Computed values

TmMgGa (P-62m) by DFT (PBE) -> bulk modulus 62 GPa
chalcopyrite CuBS$_{2}$ by DFT (PBEsol) -> mean linear thermal expansion at 300 K in the full quasi-harmonic approximation by PBEsol 7.7 10⁻⁶/K, share of the other modes' expansion at 300 K that stiffening modes cancel, by PBEsol 0.0 %
NaAsSeS (Cc) by rev-vdW-DF2 -> computed band gap 0.8 eV
NaPS2 (R-3m) by HSE06 hybrid DFT -> formation energy -0.4 eV/atom
CdPoO3 (Pna21) by Slack's formula on PBEsol's elastic constants -> lattice thermal conductivity at 300 K by Slack's formula 1.1 W/(m K)
BeH2B2O5 (P21) by DFT (PBE) -> computed band gap 6.5 eV
Cs$_{2}$TlGaH$_{6}$ (cesium thallium gallium hydride) (Fm-3m) by r2SCAN meta-GGA -> formation energy -0.1 eV/atom
Hf3Ni20Si6 (Fm-3m) by r2SCAN meta-GGA -> formation energy -0.5 eV/atom
Ti$_{3}$O$_{5}$ (titanium oxide) (C2/m), compare: mixture by RPBE -> volume in RPBE 11.14 Å³ per atom, formation energy in RPBE -2.757 eV per atom [lab value: Ti3O5 (Cmcm): volume 10.77 Å³/atom (diffraction); Ti3O5 (α): formation enthalpy -2460 kJ/mol (298 K)]
Ba$_{2}$V$_{3}$O$_{9}$ (barium vanadium oxide) (P2$_{1}$) by r2SCAN meta-GGA -> magnetic moment 0.0 μB/atom
NaLuO$_{2}$ (sodium lutetium oxide) (I4$_{1}$/amd) by G₀W₀@r2SCAN (with r2SCAN's spin-orbit coupling added) -> computed least direct gap by G0W0 with spin-orbit coupling 6.44 eV, computed excess of the least direct gap over the band gap by G0W0 with spin-orbit coupling 0.00 eV
UO$_{2}$(OH)$_{2}$·H$_{2}$O (Pnc2) by r2SCAN+rVV10 (remark: or more) -> electron mass in the heaviest direction 50 mₑ
Ni$_{3}$Si$_{2}$O$_{5}$(OH)$_{4}$ (P31m) by r2SCAN+U -> density 3.57 g/cm³, energy above competing phases -13 meV/atom
K$_{4}$Mn$_{3}$F$_{12}$ (potassium manganese fluoride) (I4/mmm) by DFT (PBE) -> magnetic moment 0.0 μB/atom
MnTi$_{2}$Cl$_{6}$ (manganese titanium chloride) (P-3m1) by r2SCAN+U+rVV10 -> computed least direct gap 2.20 eV
BiCdSbO$_{6}$ (P312) by r2SCAN+rVV10 -> volume 13 Å³/atom
KCoMnF$_{7}$ (potassium cobalt manganese fluoride) (P-1) by r2SCAN+U -> volume 13 Å³/atom
LiFeCl$_{4}$ (lithium iron chloride) (P-42c) by r2SCAN+rVV10 -> volume 25 Å³/atom
TlCd4AsSe4 (R3m), no spin by r2SCAN+rVV10 -> density 6.02 g/cm³, cohesive energy 2.70 eV/atom, states at Fermi level 0.002 per eV per atom
LuThBi (I4/mmm) by r2SCAN+rVV10 -> volume 29 Å³/atom
CdZnO₄H₄ (Cc) by r2SCAN+D4 -> volume 9 Å³/atom
KInGeTe$_{4}$ (I-4) by r2SCAN+rVV10 -> volume 37 Å³/atom
W$_{2}$ReB$_{3}$ (tungsten rhenium boride) (Cmcm) by r2SCAN meta-GGA -> density 15.88 g/cm³, energy above competing phases 101 meV/atom, cohesive energy 7.28 eV/atom, states at Fermi level 0.38 per eV per atom
Ba$_{2}$ZrTeO$_{6}$ (R-3) by r2SCAN meta-GGA -> computed least direct gap 2.30 eV
CaO (calcium oxide) (P6$_{3}$/mmc) by r2SCAN meta-GGA -> magnetic moment 0.0 μB/atom
ThTe2 (P-3m1) by r2SCAN+rVV10 -> volume 40 Å³/atom
KCuTiI$_{6}$ (potassium copper titanium iodide) (R3) by r2SCAN+rVV10 -> density 4.39 g/cm³, energy above competing phases 64 meV/atom, cohesive energy 2.88 eV/atom
CsAuCl$_{3}$ (cesium gold chloride) (P4/mbm), no spin by r2SCAN+rVV10 -> volume 33 Å³/atom [lab value: CsAuCl3 (Fm-3m): volume 28.61 Å³/atom (diffraction)]
Cu$_{3}$O$_{4}$ (copper oxide) (Pnnm) by r2SCAN meta-GGA -> largest atomic moment 0.25 μB, magnetisation 0.15 T, size of the spin polarisation at Fermi level 95 %, lead of parallel spins over the best other order 11 meV per magnetic atom
EuRh2 (Fd-3m) by r2SCAN meta-GGA -> bulk modulus 137 GPa
Cs$_{2}$BaPa$_{2}$O$_{7}$ (cesium barium protactinium oxide) (I4/mmm) by r2SCAN meta-GGA -> magnetic moment 0.0 μB/atom
Sc5Si3 (I4/mcm) by DFT (PBE) -> density 3.27 g/cm³, energy above competing phases 62 meV/atom, cohesive energy 4.99 eV/atom, states at Fermi level 1.25 per eV per atom [lab value: Sc5Si3 (P63/mcm): density 3.299 g/cm³ (X-ray)]